Formula & Symmetry & Theory & Formation energy per atom [eV/atom] & experiment \\
\hline
Ni4Si & I4/m & r²SCAN & -0.29 & - \\
Cu$_2$HgSnTeS$_3$ & Cm & r2SCAN+rVV10 & -0.31 & - \\
Y5Ge2Bi2 & Cmce & r2SCAN+rVV10 & -1.05 & - \\
LuO(OH) & P21/m & HSE & -2.71 & - \\
inverse trirutile Mn$_2$TeO$_6$ & P2$_1$/c & r²SCAN & -1.65 & - \\
Bi4Se3S3 & Pmc21 & r2SCAN+rVV10 & -0.44 & - \\
lead palladium fluoride (PbPdF$_4$) & I4/mcm & optB86b-vdW & -1.87 & - \\
Sr$_2$O(CN$_2$) & C2/c & rev-vdW-DF2 & -1.55 & - \\
Sc2Fe3Co & R-3m & r²SCAN & -0.25 & - \\
sodium indium chloride (NaInCl$_3$) & P-31m & r2SCAN+rVV10 & -1.61 & - \\
MgGa2SiN4 & Pmn21 & r²SCAN & -1.00 & - \\
BaSr2Y6O12 & P-6 & r²SCAN & -3.60 & - \\
strontium copper germanide (Sr$_3$Cu$_4$Ge$_4$) & Immm & r²SCAN & -0.44 & - \\
barium tin niobium oxide (Ba$_6$SnNb$_4$O$_{18}$) & R-3m & r²SCAN & -3.09 & - \\
Mn-Os compound Mn$_{12}$Os$_{17}$ & I-43m & r²SCAN & 0.10 & - \\
magnesium cadmium selenide (MgCd$_2$Se$_3$) & Cc & r²SCAN & -1.00 & - \\
Mn-Fe-Co-Al compound MnFeCoAl & F-43m & r²SCAN & -0.17 & - \\
Li-Ti-Ir-Al compound LiTiIrAl & F-43m & r²SCAN & -0.79 & - \\
Ti2VIn & Cmcm & r²SCAN & -0.17 & - \\
sodium magnesium arsenide (NaMgAs) & P4/nmm & r²SCAN & -0.79 & - \\
n = 2 Ruddlesden–Popper Sr$_3$Ti$_2$O$_7$ & - & PBE0 & -3.24 & - \\
scandium molybdenum boride (Sc$_3$MoB$_7$) & Cmcm & r²SCAN & -0.79 & - \\
bismuth nickel oxide (Bi$_2$NiO$_6$) & P4$_2$/mnm & HSE & -0.88 & - \\
Nb-Rh compound Nb$_3$Rh & Pm-3n & r²SCAN & -0.32 & - \\
C40 tantalum digermanide & - & GGA-PBEsol & -0.32 & - \\
o-triiron boride & - & r²SCAN & -0.16 & - \\
K$_2$W(O$_2$)$_4$ & R-3c & r2SCANh & -1.21 & - \\
Mn-Co-Ga compound MnCo$_5$Ga$_4$ & P4/mmm & r²SCAN & -0.20 & - \\
LiNiBO$_3$ (lithium nickel borate) & P-6 & r2SCAN+U & -2.13 & - \\
strontium magnesium phosphide (SrMg$_2$P$_2$) & P-3m1 & r²SCAN & -1.16 & - \\
WZ indium(III) phosphide & - & HSE06+D3 & -0.29 & InP (F-43m): formation enthalpy -75 kJ/mol (298 K, thermochemical tables) \\
strontium titanium oxide (Sr$_2$Ti$_3$O$_8$) & Cmm2 & HSE & -3.23 & - \\